With PBEsol, we obtain for stishovite (SiO2) an atomic volume of 8.0 Å³/atom. Experiment gives it a volume of 7.77 Å³/atom (diffraction).